Calculated properties

Ti₂MnCoPt₂Al₂ in P4̄m2, No. 115 by DFT (r2SCAN) => cell volume per atom 13.8 A^3/atom
KTl₂PuF₆ in P1̄, No. 2 by r2SCAN+U => cell volume per atom 20.6 A^3/atom
Pd3Te in Fm-3m by DFT (r2SCAN) => cell volume per atom 16.8 A^3/atom
A-site-ordered perovskite CaCu₃Cr₄O₁₂ by r2SCAN+U => cell volume per atom 9.5 A^3/atom
Li₃MnV₂Se₆ in C2/m, No. 12 by DFT (r2SCAN) => cell volume per atom 18.7 A^3/atom
NdSm3S6 in P21/m by r2SCAN+rVV10 => cell volume per atom 24.7 A^3/atom
CuZn₃Se₄ in P4̄3m, No. 215 by DFT (r2SCAN) => cell volume per atom 22.1 A^3/atom
Y₅In₂Si in Pbam, No. 55 by DFT (r2SCAN) => cell volume per atom 27.5 A^3/atom
Sr₂Zn₃AlGe₄ in P4̄m2, No. 115 by DFT (r2SCAN) => cell volume per atom 20.6 A^3/atom
Ca₂SnS₃ in Immm, No. 71 by DFT (r2SCAN) => cell volume per atom 23.8 A^3/atom
Cu₆AuAl in P6̄m2, No. 187 by DFT (r2SCAN) => cell volume per atom 12.6 A^3/atom
V₃FePd₁₂ in P4/mmm, No. 123 by DFT (r2SCAN) => cell volume per atom 14.5 A^3/atom
CsTlNpSe₃ in P2₁/m, No. 11 by r2SCAN+rVV10 => cell volume per atom 33.0 A^3/atom
VPd7 in I4/mmm by DFT (r2SCAN) => cell volume per atom 14.7 A^3/atom
La2AgAl in P4/mmm by DFT (r2SCAN) => cell volume per atom 27.6 A^3/atom
SrMg₃In₄ in P4/mmm, No. 123 by DFT (r2SCAN) => cell volume per atom 25.2 A^3/atom
K2SrMnBr6 in P21/c by r2SCAN+U+rVV10 => cell volume per atom 31.9 A^3/atom
CaPd₂ in P6₃/mmc, No. 194 by DFT (r2SCAN) => cell volume per atom 18.8 A^3/atom
CsB₅O₈ in P2₁/c, No. 14 by DFT (r2SCAN) => cell volume per atom 12.6 A^3/atom [measured: CsB5O8 (Pbca): volume 14.02 Å³/atom (diffraction)]
Pd7SnSb2As2 in I4/mmm by DFT (r2SCAN) => cell volume per atom 19.4 A^3/atom
Zr2Ni9In in P4/mmm by DFT (r2SCAN) => cell volume per atom 12.7 A^3/atom
Li₃Sc₃RhO₈ in R3̄m, No. 166 by DFT (r2SCAN) => cell volume per atom 10.6 A^3/atom
MnPt₂Cu₃ in Fddd, No. 70 by DFT (r2SCAN) => cell volume per atom 13.3 A^3/atom
Zr9Mo4P in P63/mmc by DFT (r2SCAN) => cell volume per atom 20.4 A^3/atom